Calculated properties

ZrTi3N2 in Imma, under 8 GPa pressure by PBEsol → electronic DOS in a window of about ±0.4 eV centered on the Fermi energy 0.517 states/eV per atom
Ca2LaNbO6 in R3, -1% (0001) biaxial strain by PBEsol → calculated direct band gap 3.851 eV
Lu2TiO5 in C2/c by PBEsol → polycrystalline shear modulus in the Voigt-Reuss-Hill approximation 63.13 GPa, VRH Young's modulus 167.6 GPa, ν (Hill average) 0.327, aggregate compressional wave velocity VP 5.546 km s⁻¹, S-wave velocity of the polycrystalline material 2.811 km s⁻¹
Ga3AlBP5 in Imm2 by r²SCAN → volumetric mass density 3.610 g/cm3, avg. NN distance rNN 2.270 Å, lattice parameter along the a axis 3.704 Å, lattice parameter b 3.715 Å, c-axis lattice parameter 26.86 Å, average of the 4 shortest interatomic distances from the P site 2.293 Å
CsK2BiF6 in R3, under 3 GPa pressure by CAM-B3LYP → calculated E_gap 9.23 eV
SrCaAu2Zn in Imm2 by HSE06 → electronic DOS in a window of about ±0.2 eV centered on the Fermi energy 0.370 states/eV per atom
PtAl4 in I4/mmm, lattice parameters set to CoAl4 values by LDA → calculated E_gap 0.00 eV
CsMgAuSe2 in P2/c by SevenNet-l3i5 (machine-learned potential) (remark: without LO-TO splitting) → highest Γ-point phonon frequency 295 1/cm
3R-molybdenum disulphide, under uniaxial strain of -1% in the [1-100] direction by r2SCAN+D3(BJ) → E_strained − E_unstrained 1.230 meV per atom, uniaxial stress (tension positive) -2.213 GPa
PbZrO3 (PZO) in R-3c, lattice parameters set to BaZrO3 values by HSE06 (remark: doubtful: two programs disagree under PBEsol) → avg. NN distance rNN 2.223 Å
Cu2HgSnS2Te2 in Fmm2 by PBEsol → lowest zone-center optical phonon frequency (negative if imaginary) 32.71 1/cm
Sr2Cd4AlInSi2 in C2 by r2SCAN+D4 → electronic DOS in a window of about ±0.2 eV centered on the Fermi energy 0.213 states/eV per atom
Sc2InAl2N5 in R3m by r2SCAN+D3(BJ) → mean atomic volume 10.3 Å^3/atom
Mn7Pd in Im-3m by HSEsol → lowest zone-center optical phonon frequency (negative if imaginary) -39.09 1/cm
Ca2ZnNSb in P4/mmm by PET-MAD-S 1.6 (machine-learned potential) → elastic constant C44 64.76 GPa, ν (Hill average) 0.198, aggregate compressional wave velocity VP 5.341 km s⁻¹, S-wave velocity of the polycrystalline material 3.278 km s⁻¹, θD^el 396.9 K
CdGaSbTe in R3m, +2.25% (0001) biaxial strain by r²SCAN → calculated E_gap 0.00 eV
Nb4Mn in I4/m, +2% biaxial strain in the (001) plane by HSE06 → mean atomic volume 16.8 Å^3/atom
HfSTe in P3m1 by rVV10 → mean atomic volume 27.2 Å^3/atom
SrPbS2 in R-3m by LDA → calculated direct band gap 1.576 eV
VRuPtAu in Pmmm, -1.5% (100) biaxial strain by MACE-MPA-0 (machine-learned potential) → E_strained − E_unstrained 7.314 meV per atom, mean biaxial stress (tension positive) -5.452 GPa
YZr3Al8 in R3m by PBEsol → electronic DOS in a window of about ±0.4 eV centered on the Fermi energy 0.408 states/eV per atom, polycrystalline shear modulus in the Voigt-Reuss-Hill approximation 89.02 GPa, VRH Young's modulus 210.2 GPa, elastic constant C11 227.6 GPa, elastic constant C12 50.21 GPa, elastic constant C13 53.64 GPa
NbVFe in Imma by PBEsol → lowest zone-center optical phonon frequency (negative if imaginary) 111.5 1/cm
BiTaO4 (bismuth tantalate) in P2/c by PBEsol → average high-frequency dielectric constant 6.326, static refractive index n(0) averaged over directions 2.515
alpha-strontium disilicide by r²SCAN → formation energy from the elements -0.42 eV/atom; vs expt.: SrSi2 (I41/amd): formation enthalpy -0.4177 eV/atom (298 K, Knudsen effusion mass spectrometry and weight loss)
HfSSe in P21/m by rVV10 → calculated E_gap 0.68 eV
Zn2Ge2P2SbAs in P1, +2.4% biaxial strain in the (001) plane, other dimensions held by DD-RSH-CAM+SOC → calculated direct band gap 0.823 eV
Cs2KMoBr3F3 in Fmm2 by BEEF-vdW → formation energy from the elements -2.12 eV/atom
Ba2SrMn2O8 in R-3m by optB88-vdW+U → calculated E_gap 1.94 eV
CdZn4Se2Te3 in R3m by PET-OMat-S (machine-learned potential) → mean atomic volume 28.4 Å^3/atom
Zn2SeS in P-4m2, 3 + 3 superlattice by PBEsol (remark: doubtful) → directionally averaged lattice thermal conductivity κL at 300 K 14.28 W m-1 K-1
Mg2SnSiN4 in I-42m by PBEsol → mean atomic volume 12.1 Å^3/atom
Ge6SiO8 in F-43m by MACE-MPA-0 (machine-learned potential) (remark: without LO-TO splitting) → highest Γ-point phonon frequency 806 1/cm